Computed values

crystal; symmetry; case; method; remark; result; experiment
copper indium aluminum oxide (Cu2InAlO4); C2/m; +1.6% strain applied along the [010] axis; DFT (LDA); -; electron effective mass 0.54 m_e; -
Al2AsN; P4/mmm; -1.5% strain applied along the [100] axis; PET-MAD-S 1.6 (machine-learned potential); -; volume 13.4 Å³/atom; -
scandium gallium aluminum nitride (ScGa2Al3N6); P3m1; -; HSEsol; -; calculated smallest direct gap 3.824 eV; -
HgZn2Sn; F-43m; -; PET-OMat-S (machine-learned potential); -; "elastic constant C11 29.80 GPa; elastic constant C12 44.87 GPa; elastic constant C44 -36.65 GPa"; -
PdP2; C2/c; -; DFT-PBEsol; -; "density 5.679 g/cm³; mean distance to the nearest neighbour 2.251 Å; lattice constant a 6.778 Å; lattice constant b 5.848 Å; lattice constant c 5.860 Å; β of the conventional cell 122.0 °"; density = 5.631 g/cm³ (monoclinic, single crystal, X-ray density, single-crystal X-ray diffraction)
ZnAu2GeS4; I-42m; at p = 3 GPa; DFT-PBEsol; doubtful; lattice constant c 11.54 Å; -
A15 AuTa3; -; (001) plane strained biaxially by +1.5%; DFT (LDA); -; volume 17.3 Å³/atom; unstrained AuTa3 (Pm-3n): volume = 17.78 Å³/atom (diffraction)
ordered In1.5Ga0.5Se3; R3; -; PBE+D3(BJ); -; volume 24.7 Å³/atom; -